Calculated properties

PBEsol on HSE06 bands+SOC gives BeZnPb2N4 (I-4) an electron mobility averaged over all directions at room temperature of 4421 cm²/(V s), an electron mobility (⊥ c, 300 K) of 5154 cm²/(V s), a μe along c at room temperature of 2953 cm²/(V s), an orientation-averaged mobility of holes at room temperature of 84.32 cm²/(V s), a hole mobility in the ab plane at room temperature of 86.69 cm²/(V s) and a μh along c at room temperature of 79.58 cm²/(V s).

r2SCAN predicts that Ba2MgS2Br2 (I4/mmm) (+1% biaxial strain parallel to (100)) has an E(ε) − E(0) of 1.369 meV atom⁻¹ and a mean in-plane normal stress in the tension-positive convention of 0.730 GPa.

evGW0@r²SCAN gives Cs2AuAs (Cmcm) a calculated VBM–CBM gap of 1.72 eV.

In experiments on SrTe (Fm-3m) at ambient pressure, the smallest direct gap is 3.6 eV (optical spectroscopy). HSE06 gives SrTe (P63/mmc) (at 1.5 GPa) a calculated direct gap Eg,dir of 2.814 eV.

PET-OMat-S (machine-learned potential) gives Cd2Hg2ZnS5 (I-4m2) (-1% biaxial strain in the (001) plane) a volume of 25.0 A^3/atom.

PBEsol+D3 predicts that RbNaZn2P2 (P-3m1) has a volume of 21.9 A^3/atom.

r2SCAN gives Na2HgBr3Cl (Cm) a conduction-band effective mass of 0.38 m0.

HSE06 gives Sn2CGe (P6_3mc) a bulk modulus B0 of 79 GPa.

Experiment gives ScTe (P63/mmc) a = 4.12, c = 6.748 Å (NiAs type, 298 K) and a density of 5.65 g/cm³ (hexagonal, 298 K). r2SCAN predicts that NiAs-type scandium monotelluride has a unit cell dimension a of 4.138 Å, a lattice parameter c of 6.919 Å, a crystal density of 5.585 g/cm^3, an average nearest-neighbor distance of 2.950 Å, a shortest Te nearest-neighbour distance of 2.950 Å and a longest Te bond length in the first coordination shell of 2.950 Å.

HISS gives TiNb2N3 (Cm) a calculated VBM–CBM gap of 0.00 eV.

PBEsol gives La2ZnHgHf2As6 (Pm) (remark: doubtful: the cell and its end members may not have kept one structure) an E_mix (ref. LaZnHfAs3 and LaHgHfAs3, both P21/m) of 10.80 meV atom⁻¹.

WC gives MgZr3Pt2PdAl2 (Amm2) an average DOS within approximately ±0.2 eV of the Fermi level of 0.525 states/eV per atom.